Calculated properties

Formula & Space group & System & Theory & Remark & Result & experiment \\
\hline
SiSn & Imm2 & neutral Sn vacancy (site 3 of 5), 30-atom cell, Sn-rich & revTPSS & doubtful: it includes the strain energy of another functional's geometry & formation enthalpy 1.81 eV & - \\
RhIrTiMg & F-43m & silver dopant on a rhodium site, substitution level 1/8 & r²SCAN+SOC & - & density of states within about 0.4 eV of the Fermi energy 0.338 states/eV per atom & - \\
C15 V2Ta & Fd-3m & niobium dopant on a vanadium site, substitution level 1/16 & MS-PBEl & - & density of states within about 0.4 eV of the Fermi energy 1.207 states/eV per atom & - \\
MoW2Nb8 & C2/m & (0 0 1) facet, slab thickness = 12.2 Å & DFT (PBEsol) & - & density of states within about 0.2 eV of the Fermi energy 0.967 states/eV per atom & - \\
Ca4Sr3 & I4/mmm & - & WC & - & formation energy per atom 0.00 eV atom⁻¹ & - \\
BeZnTeS & Cm & - & DFT (PBEsol) & - & mean bond length at the Te site for 4-fold coordination 2.505 Å; mean bond length at the S site for 4-fold coordination 2.260 Å & - \\
SnSr2 & Pnma & (0 0 1) facet, slab thickness = 20.0 Å & HSEsol & - & electron affinity (EA) 2.24 eV & - \\
CsRbHgTe & F-43m & neutral Hg vacancy, 32-atom cell, from the pure elements & DFT (PBEsol) & - & formation enthalpy -0.12 eV & - \\
ordered Zr0.875Ti0.125N & P4/mmm & neutral zirconium-site vacancy (site 1 of 3), 32-atom host supercell & r2SCAN meta-GGA & - & mean radial displacement of the defect's first coordination shell (positive outward) 0.058 Å; greatest distance moved by any host atom 0.103 Å & - \\
GaMn4CuSe8 & I-4m2 & neutral nitrogen at an interstitial site, 28-atom host supercell & r2SCAN meta-GGA & - & density of states within about 0.4 eV of the Fermi energy 0.336 states/eV per atom; spin polarisation of the electronic states near the Fermi level 95.70 %; total spin magnetic moment of the cell 31 μB; largest local magnetic moment (spin contribution) 4.133 μB & - \\
Hf3Mn2Ir & P4/mmm & Mo substituting for Hf (next to 6 Hf and 8 Mn), 8.33% Mo & r2SCAN meta-GGA & - & density of states within about 0.4 eV of the Fermi energy 0.622 states/eV per atom; total spin magnetic moment of the cell 0.000 μB; largest local magnetic moment (spin contribution) 0.000 μB & - \\
HfNi8 & I4/mmm & (100) surface, 7.6 Å film & HSE06 hybrid DFT & doubtful: it includes the strain energy of another functional's geometry & surface energy γ 1.75 J/m^2 & - \\
CdSb6S8I4 & P-1 & neutral Cd-on-I antisite (3-fold site), 38-atom cell, from the pure elements & DFT (PBEsol) & - & formation enthalpy 2.17 eV & - \\
Ti5Mo & P-1 & (001) surface, 13.2 Å film & r2SCAN meta-GGA & - & density of states within about 0.2 eV of the Fermi energy 1.420 states/eV per atom & - \\
Al5Ag & P4/mmm & cadmium dopant on an aluminum site (site 1 of 3), substitution level 1/20 & AM05 & doubtful: it includes the strain energy of another functional's geometry & substitution energy E_sub 0.62 eV & - \\
Ga4NAs3 & Amm2 & neutral native gallium interstitial, supercell size: 32 atoms, reference: pure elements & MACE-MPA-0 (machine-learned potential) & - & formation enthalpy 0.45 eV & - \\
Fe3Al2Si3 & P-1 & Hf substituting for Fe (12-fold site), 1 in 12 & HSE06 hybrid DFT & - & computed largest spacing between adjacent energy levels near the Fermi level 0.471 eV; computed occupied-unoccupied gap 0.471 eV & undoped Fe3Al2Si3 (P-1): band gap 0.18 eV (polycrystal, Arrhenius plot of resistivity) \\
HfB & Cmcm & (0 0 1) facet, slab thickness = 11.2 Å & DFT (PBEsol) & - & work function φ 3.36 eV & - \\
ordered Cd0.2Hg0.8Te & Cm & indium dopant on a mercury site (site 2 of 2), substitution level 1/12 & optB86b-vdW & - & computed occupied-unoccupied gap 0.000 eV & - \\
Cd2ZnSe3 & P31m & (10-10) surface, 6.3 Å film & HSE06 hybrid DFT & - & ionisation energy 6.52 eV & - \\
RuGeSi & P4/nmm & - & DFT (PBEsol) & without LO-TO splitting & highest Γ-point phonon frequency 451 cm-1 & - \\
Ta5Co & C2/m & (100) surface, 19.2 Å film & N12 & doubtful: it includes the strain energy of another functional's geometry & surface energy γ 3.24 J/m^2 & - \\
Mg8NiPd5Cu2 & P2/m & - & HSE06 hybrid DFT & doubtful: it includes the strain energy of another functional's geometry & E_mix (ref. Mg4Pd3Cu and Mg4Ni3Cu, both R-3m) 3.952 meV/atom & - \\
Zr2AuAl2 & P4/mbm & (100) surface, 16.4 Å film & DFT (PBEsol) & - & surface energy γ 1.99 J/m^2 & - \\